When Ru substituting for Fe in FeNiAs4 (R-3m) (1 in 4) is calculated with PBEsol, the lattice constant a is 4.118 Å, the lattice constant c is 19.43 Å, the mean distance from the doped site to its 8 nearest neighbours is 2.536 Å and the change in volume per atom is 1.566 %.
We ran LDA on Mn2V2O7 (C2/m) and found that its lattice constant a is 6.116 Å, its lattice constant b is 8.502 Å, its lattice constant c is 4.968 Å, its density is 4.240 g/cm³, its mean distance to the nearest neighbour is 1.786 Å and its β of the conventional cell is 101.0 °. In the lab, it shows a = 6.71, b = 8.726, c = 4.97 Å (on the paper's own axes) and a density of 3.8 g/cm³ (thortveitite type, X-ray).
When CoGePtSi (P2₁) is calculated with PBEsol, the lattice constant a is 4.485 Å, the lattice constant b is 4.441 Å, the lattice constant c is 5.502 Å, the density is 10.78 g/cm³, the mean distance to the nearest neighbour is 2.353 Å and the β of the conventional cell is 94.58 °.
We ran PBEsol on Al₁₂Mo (Im3̄) and found that its lattice constant a is 7.536 Å, its density is 3.257 g/cm³, its mean distance to the nearest neighbour is 2.713 Å and its shortest distance between two atoms is 2.713 Å. In the lab, it shows a = 7.573 Å (powder diffraction) and a density of 3.28 g/cm³ (pycnometric).
When Bi incorporated on the Zr sublattice in ordered Hf₀.₅Zr₀.₅S₂ (C2/m) (16.7% Bi) is calculated with r2SCAN+D3(BJ) (remark: doubtful: two programs disagree under rev-vdW-DF2), the lattice constant a is 13.19 Å.
When Zn substituting for Al (site 2 of 2) in InGaAlAs3 (P3m1) (12.5% Zn) is calculated with PBEsol, the lattice constant a is 4.089 Å, the lattice constant c is 20.35 Å, the mean distance from the doped site to its 4 nearest neighbours is 2.455 Å and the change in volume per atom is -0.351 %.
When C incorporated on the N sublattice (site 1 of 8) in ordered Ge₁.₅Si₁.₅N₄ (Pm) (1 in 16) is calculated with PBE, the lattice constant a is 7.932 Å, the lattice constant b is 3.011 Å, the lattice constant c is 7.965 Å, the mean distance from the doped site to its 3 nearest neighbours is 1.853 Å and the change in volume per atom is 1.378 %.
We ran PBE+D3(BJ) on GaIn₃SSe₃ (P3m1) and found that its lattice constant a is 3.921 Å and its lattice constant c is 16.28 Å.
When K₆MgO₄ (P6₃mc) is calculated with r2SCAN, the lattice constant a is 8.453 Å and the lattice constant c is 6.581 Å. Experimentally, K6MgO4 (P63mc) has a = 8.47, c = 6.58 Å (hexagonal, single crystal).
When Cu substituting for Ag (site 1 of 3) in Li3Ag3Cl5Br (P3m1) (1 in 9) is calculated with PBEsol, the lattice constant a is 3.710 Å, the lattice constant c is 18.67 Å, the mean distance from the doped site to its 6 nearest neighbours is 2.595 Å and the change in volume per atom is -1.261 %.
We ran PBEsol on NTa (P3̄m1) and found that its lattice constant a is 2.892 Å and its lattice constant c is 5.866 Å.
We ran PBEsol on ordered TiSi₀.₅Ge₀.₅ (Pmmm) and found that its lattice constant a is 3.628 Å, its lattice constant b is 3.768 Å and its lattice constant c is 4.345 Å.